DFT results

| formula | space group | case | method | remark | result | lab value |
|---|---|---|---|---|---|---|
| α-ThSiO4 | - | neutral Va_O, calculated in a cell of 36 atoms | DFT (r2SCAN) | - | average outward displacement of the defect's nearest neighbors -0.178 Å; maximum change in position of a host atom 0.185 Å | - |
| monoclinic NbSnTe4 | P2/m | Bi_Sn, sublattice concentration 1/4 | PBE+D3(BJ) | - | unit cell dimension a 6.215 Å; cell length b 3.784 Å; unit cell dimension c 7.451 Å; ⟨d⟩ from the doped site to its 6 NNs 3.069 Å; ΔV_atom/V_atom 0.896 % | - |
| Zn2SSe | P-4m2 | neutral Se vacancy, under +3% of biaxial strain in the (001) plane, 32-atom cell, from the pure elements | SCAN | doubtful: it includes the strain energy of another functional's geometry | E_form 4.18 eV | - |
| ε-CoSi | - | (001) surface plane, 8.8 Å thick film | SevenNet-0+D3(BJ) (machine-learned potential) | - | γ_surf 2.05 J/m^2 | - |
| orthorhombic SnS | Pnma | (010) surface plane, 4.0 Å thick film | hybrid DFT (HSE06) | - | ionization potential (IP) 5.55 eV | SnS (Pnma): ionisation energy 4.71 eV (single crystal, 300 K, XPS) |
| monoclinic VMoH | Cm | - | AM05 | - | minimum optical phonon frequency ω_min at the Γ point (imaginary modes negative) 166.6 cm⁻¹ | - |
| In3Al2P3As2 | R3m | - | MACE-MPA-0 (machine-learned potential) | - | minimum optical phonon frequency ω_min at the Γ point (imaginary modes negative) 35.87 cm⁻¹ | - |
| rhombohedral Tl2O | R-3m | atomically thin sheet, 2-layer stack | rVV10 | - | electron affinity 4.00 eV | - |
| InGa3N4 | Pm | neutral Ga vacancy (site 3 of 3), 32-atom cell | HSE06@PBE | - | calculated largest eigenvalue gap in the neighborhood of the Fermi level 0.612 eV; calculated HOMO-LUMO energy gap ΔE_HL 0.562 eV; net spin magnetic moment per cell 3 μ_B; largest local magnetic moment (spin contribution) 0.229 μ_B | In0.25Ga0.75N (alloy, wurtzite, P63mc): band gap 2.71 eV (film, spectroscopic ellipsometry) |
| tetragonal Cs2HgO2 | I4/mmm | neutral Va_Cs, -2% biaxial strain in the (001) plane, 25-atom supercell | DFT (LDA) | - | net spin magnetic moment per cell 1 μ_B; largest local magnetic moment (spin contribution) 0.098 μ_B | - |
| orthorhombic ordered Sn0.5Ge0.5 | Imm2 | (010) surface plane, slab thickness 21.5 Å, H-passivated | DFT (r2SCAN) | - | work function Φ 4.48 eV | - |
| L12 Pt3Ga | Pm-3m | - | DFT-PBE | - | DOS within ~0.4 eV of E_F 0.604 states/eV per atom | - |
| monoclinic ordered MoS1.5Se0.5 | Pm | atomically thin sheet, 1 layer thick | DFT (r2SCAN) | doubtful | ionization potential (IP) 5.77 eV | - |
| Ti2SiGe | Pmn21 | (100) surface, 9.2 Å film | LDA (VWN) | - | DOS within ~0.2 eV of E_F 0.621 states/eV per atom | - |
| trigonal SnSi5 | P3m1 | (11-20) surface plane, slab thickness 6.0 Å, H-passivated | DFT-PBEsol | - | ionization potential (IP) 4.80 eV | - |
| tetragonal W2B | I4/mcm | (101) surface plane, 5.4 Å thick film | DFT (r2SCAN) | - | DOS within ~0.2 eV of E_F 0.686 states/eV per atom | - |
| Al2PAs | R3m | (11-20) surface, 7.9 Å film | DFT-PBE | - | ionization potential (IP) 5.55 eV | - |
| ST12 Ge | - | (001) surface plane, slab thickness 3.6 Å, H-passivated | DFT (LDA) | doubtful: the cells may differ in a second way, such as a distortion that only some of them made, so their differences needn't come from the stated change | ionization potential (IP) 5.42 eV | - |
| orthorhombic AuAlSe2 | Pmn2_1 | - | SevenNet-0+D3(BJ) (machine-learned potential) | - | ΔE_f -0.48 eV per atom | - |
| trigonal ordered In0.5Ga0.25Al0.25N | P3m1 | (11-20) surface plane, 6.7 Å thick film | r2SCAN+D3(BJ) | doubtful: it includes the strain energy of another functional's geometry | γ_surf 1.65 J/m^2 | - |
| Heusler CrFe2Al | - | (110) surface plane, 5.9 Å thick film | DFT-PBE | doubtful | magnetic moment 0.33 Bohr magnetons per atom | - |
| LiPd2Sn | Fm-3m | - | DFT (LDA) | - | DOS within ~0.2 eV of E_F 0.408 states/eV per atom; mean carrier speed at the Fermi energy 8.482 10⁵ m/s | - |
| monoclinic NbMoAs2 | P2_1/m | (010) surface plane, 6.9 Å thick film | PW91 | - | DOS within ~0.2 eV of E_F 0.668 states/eV per atom | - |
| 3R-MoS2 | R3m | atomically thin sheet, 1 layer thick | DFT (LDA) | - | harmonic average of the effective mass of holes over crystal directions 0.556 m0 | - |